DFT results

Compound  Space group  Case  expt.  Theory  Remark  Result
barium titanium niobium oxide (Ba2TiNbO6)  Cmmm, orthorhombic  substitutional fluorine impurity at the oxygen site (next to 2 Ti), 1 in 18  -  GGA-PBEsol  -  substitution energy -0.24 eV
Si2GeSn  P3m1  Al substituting for Si (next to 1 Si and 3 Sn), 1 in 18  -  GGA-PBE  -  lattice constant a 4.110 Å; lattice constant c 6.822 Å; mean distance from the doped site to its 4 nearest neighbours 2.567 Å; change in volume per atom 0.270 %
Heusler Co2SnV  -  -  a = 5.98 Å  GGA-PBEsol  -  lattice constant a 5.937 Å; density 9.128 g/cm³; mean distance to the nearest neighbour 2.571 Å; shortest distance between two atoms 2.571 Å
In3GaAs4  R3m  Te substituting for As (site 4 of 4), 1 in 16  -  r²SCAN  -  lattice constant a 4.275 Å; lattice constant c 42.06 Å; mean distance from the doped site to its 4 nearest neighbours 2.820 Å; change in volume per atom 2.454 %
NaY2CuS4  Cmcm  As substituting for S (next to 2 Cu), 12.5% As  -  GGA-PBEsol  doubtful: the k-mesh, or the interpolation on it, may be too coarse  mean distance from the doped site to its 2 nearest neighbours 2.441 Å
α′-Ag3In  Pm-3m  Ge substituting for In, 1 in 8  -  GGA-PBE  -  substitution energy 0.53 eV
TiNbO4  Cmmm  (100) surface, 13.2 Å film  -  MACE-MPA-0 (machine-learned potential)  -  surface energy 0.52 J/m2
β-AlGaO3  -  (100) face, 11.9 Å film  -  LDA  -  electron affinity 4.47 eV
scandium indium gallium nitride (Sc2InGaN4)  P2_1/m, monoclinic  -  -  r²SCAN  doubtful: it includes the strain energy of another functional's geometry  formation energy -1.06 eV/atom
Cr  Im-3m, cubic  (111) face, 8.9 Å film  -  r²SCAN  -  density of states within about 0.2 eV of the Fermi level 0.843 states/eV per atom
zirconium titanium tin selenide (ZrTiSn3Se10)  Cm, monoclinic  -  -  r2SCAN+D3(BJ)  -  volume 25.5 Å³/atom
indium gallium oxide (InGaO3)  R-3, rhombohedral  (0001) face, 9.4 Å film  -  GGA-PBEsol  -  electron affinity 4.51 eV
Mo-Re-Ni compound MoReNi4  C2/m, monoclinic  -  -  PET-OMat-S (machine-learned potential)  -  lowest optical phonon at the zone centre (negative if imaginary) 108.7 cm⁻¹
D023 Al3Zr  -  (100) face, 6.0 Å film  bulk Al3Zr (tetragonal, I4/mmm): band gap 0 eV (a metal, no gap)  GGA-PBE  -  calculated band gap 0.00 eV
titanium chromium antimonide (TiCrSb2)  -  thin film exposing the (10-10) face, about 14 Å thick, with Bi for the outermost Sb  -  LDA  -  density of states within about 0.2 eV of the Fermi level 0.628 states/eV per atom; spin polarisation near the Fermi level 5.71 %; largest spin moment on one atom 2.810 μB
ferroelectric LiNbO3  R3c, rhombohedral  -  band gap 4.0 eV (trigonal)  optB86b-vdW  -  calculated band gap 3.45 eV